DFT results

Compound  Symmetry  System  Method  Remark  Result  expt.
Pt4SnS7Se3  P3m1  at a pressure of 6 GPa  r2SCAN+D3(BJ)  -  cell volume per atom 17.9 Å³/atom  -
Mo4S3SeTe4  P3m1  +1.5% biaxial strain in the (0001) plane  rev-vdW-DF2  -  cell volume per atom 22.1 Å³/atom  -
Pt3Ge  P6_3/mmc  -  r2SCAN+rVV10  -  cell volume per atom 15.1 Å³/atom  -
thortveitite-type Mn2As2O7  -  alternating spin-up and spin-down (001) planes  optPBE-vdW  -  magnetic moment 0.00 μB/atom  -
GaZnRhIr  F-43m  -  LDA  -  second-order elastic constant C44 136.0 GPa; Poisson's ratio from the Hill-averaged bulk and shear moduli 0.305; longitudinal sound speed in the polycrystalline material 5.415 km s⁻¹; aggregate shear-wave velocity VS 2.866 km s⁻¹; Debye temperature derived from elastic moduli 404.7 K  -
ordered Sc0.4Al0.4Ga0.2N  R-3m  -  r²SCAN  -  incompressibility 239 GPa  -
PdCoFe2  I4/mmm  keeping the Fe2CoNi lattice  PBEsol+DMFT  -  largest long-lived d-shell local moment in the paramagnetic state 1.738 μB; instantaneous d-shell moment (maximum over sites) 2.340 μB; quasiparticle mass enhancement 1/Z 3.336  -
Hf3NbFe4  P4/mmm  -  SevenNet-l3i5 (machine-learned potential)  -  lowest q = 0 optical phonon frequency ν_opt (minus sign if imaginary) 42.82 1/cm  -
orthorhombic BaSi2  -  biaxially strained by +1.2% in the (100) plane  MACE-MPA-0+D3(BJ) (machine-learned potential)  -  cell volume per atom 28.3 Å³/atom  unstrained BaSi2 (Pnma): volume 29.03 Å³/atom (diffraction)
ordered Hf0.5Zr0.5S1.25Se0.75  Pm  sheared by +4.5% between the [100] and [010] axes  r2SCANh  -  calculated bandgap energy 1.18 eV  -
Pd3CuO  Pm-3m  -  HSE  doubtful: it includes the strain energy of another functional's geometry  formation energy -0.06 eV/atom  -
Ru3CoCu6Al2  Cm  -  HSE  -  DOS near EF (about ±0.4 eV) 0.333 states/eV per atom; DOS spin polarization near EF -14.71 %; highest spin moment of any atom 2.256 μB  -
NiOBr  Pmmn  -  LDA  -  calculated bandgap energy 0.00 eV  -
AlRh2YGe  P4/nmm  -  r²SCAN  -  mass per unit volume 7.479 g cm⁻³; average nearest-neighbor distance 2.598 Å; lattice parameter a 4.084 Å; lattice parameter c 10.50 Å; ⟨d⟩ from the Al site to its 4 NNs 2.498 Å  -
TaAg3SSe3  R3m  biaxially strained by +1% in the (11-20) plane  LDA  -  calculated bandgap energy 1.25 eV  -
RuGaCl6  R-3  +3% biaxial strain in the (0001) plane  r²SCAN  -  magnetic moment 0.12 μB/atom  -
ordered In0.6Al0.4P0.6Sb0.4  Imm2  -  r²SCAN  -  calculated bandgap energy 0.89 eV  -
InNi2Pd  P4/mmm  biaxially strained by -1% in the (001) plane  r²SCAN  -  cell volume per atom 13.8 Å³/atom  -
27H-SiC  P3m1  +0.5% biaxial strain in the (0001) plane  GFN1-xTB (tight binding)  -  calculated direct gap Eg,dir 3.007 eV  unstrained SiC (3C, F-43m): smallest direct gap 6.0 eV (298 K)
C11H17NO3  P1  ε_[001] = +1.5%, uniaxial  HSE06+BSE  -  binding energy of the first direct exciton 2.100 eV; lowest bright exciton energy 4.028 eV; index of refraction n at a wavelength of 589 nm accounting for electron-hole attraction 1.709  -
Ti3Fe2Ag  P4/mmm  -  PET-OMat-S (machine-learned potential)  -  lowest q = 0 optical phonon frequency ν_opt (minus sign if imaginary) 71.02 1/cm  -
AgHgSI  Pmma  +2.4% biaxial strain in the (001) plane  evGW0@r2SCAN  -  calculated bandgap energy 2.57 eV  -
AuNi3  I4/mmm  -  GGA-PBEsol  -  formation energy 0.09 eV/atom  -
K2Ca2SbBi  P4mm  -  HSE  -  lattice parameter a 5.368 Å; lattice parameter c 8.381 Å; mass per unit volume 3.363 g cm⁻³; average nearest-neighbor distance 3.313 Å  -